First-principles data

Compound & Space group & System & Method & Remark & Result & experiment \\
\hline
orthorhombic C1 Cu3 Se1 & Pmmm & - & GGA-PBE & - & DOS within ~0.2 eV of E$_{F}$ 0.757 states/eV per atom & - \\
rhombohedral Ba1 O6 Ta3 & R3m & - & DFT-LDA & - & DOS within ~0.2 eV of E$_{F}$ 0.311 states/eV per atom & - \\
monoclinic Ga4 Ge3 & C2/m & keeping the Sn$_{4}$Ge$_{3}$ lattice & LAK & - & DOS within ~0.2 eV of E$_{F}$ 0.455 states/eV per atom & - \\
nickel & - & - & PW91 & - & DOS within ~0.2 eV of E$_{F}$ 1.690 states/eV per atom; ⟨v$_{F}$⟩ 2.815 10⁵ m/s; electron spin polarization in an energy window around E$_{F}$ -79.36 %; maximum atom-resolved spin moment 0.636 μ_B & ordered moment = 0.6 μB (for Ni, reduced to saturation at 0 K) \\
SiC & P-6m2 & - & r²SCAN & - & DOS within ~0.2 eV of E$_{F}$ 0.259 states/eV per atom; ⟨v$_{F}$⟩ 11.47 10⁵ m/s; structural energy difference relative to the Pmma form 967.6 meV/atom & - \\
L12 AuCu$_{3}$ & Pm-3m & -0.8% (001) biaxial strain & r²SCAN & - & DOS within ~0.2 eV of E$_{F}$ 0.274 states/eV per atom; E$_{strained}$ − E$_{unstrained}$ 0.855 meV/atom; average of the two in-plane principal stresses (tension taken as positive) -1.281 GPa & - \\
Fe7W & Im-3m & - & PW91 & - & DOS within ~0.2 eV of E$_{F}$ 0.599 states/eV per atom; electron spin polarization in an energy window around E$_{F}$ -0.07 %; maximum atom-resolved spin moment 2.434 μ_B & - \\
MoCo2Al & P4/mmm & - & DFT-LDA & - & DOS within ~0.2 eV of E$_{F}$ 1.120 states/eV per atom; ⟨v$_{F}$⟩ 2.471 10⁵ m/s & - \\
hexagonal Re1 Te4 W1 & P-6m2 & at 1 GPa & rVV10 & doubtful: the cells may be in different spin or electronic states, so their differences needn't come from the stated change & DOS within ~0.2 eV of E$_{F}$ 0.508 states/eV per atom & - \\
simple cubic arsenic & - & - & r²SCAN & doubtful & DOS within ~0.2 eV of E$_{F}$ 0.400 states/eV per atom & - \\
rhombohedral B3 In3 Sc1 & R3m & +1.5% (0001) biaxial strain & revPBE & - & DOS within ~0.2 eV of E$_{F}$ 0.389 states/eV per atom & - \\
tetragonal Al1 Cu1 Ti1 & I4mm & - & RPBE & - & DOS within ~0.2 eV of E$_{F}$ 0.721 states/eV per atom; ⟨v$_{F}$⟩ 3.021 10⁵ m/s & - \\
monoclinic Cu3 O4 Ti1 & P2/m & at 1.5 GPa & GGA-PBEsol & - & DOS within ~0.2 eV of E$_{F}$ 0.208 states/eV per atom; electron spin polarization in an energy window around E$_{F}$ -38.45 %; maximum atom-resolved spin moment 0.501 μ_B & - \\
orthorhombic Ge2 Hf1 Ni1 Si2 & F222 & - & PW91 & - & DOS within ~0.2 eV of E$_{F}$ 0.566 states/eV per atom & - \\
rutile-type iridium oxide & - & -3% [110] uniaxial strain, lateral dimensions fixed & rev-vdW-DF2 & - & DOS within ~0.2 eV of E$_{F}$ 0.465 states/eV per atom & - \\
orthorhombic C2 Ge2 Pb1 Si3 & Cmm2 & uniaxial strain ∥ [001]: -1% & r²SCAN & - & DOS within ~0.2 eV of E$_{F}$ 0.254 states/eV per atom; E$_{strained}$ − E$_{unstrained}$ 0.605 meV/atom; uniaxial normal stress (compression negative) -1.227 GPa & - \\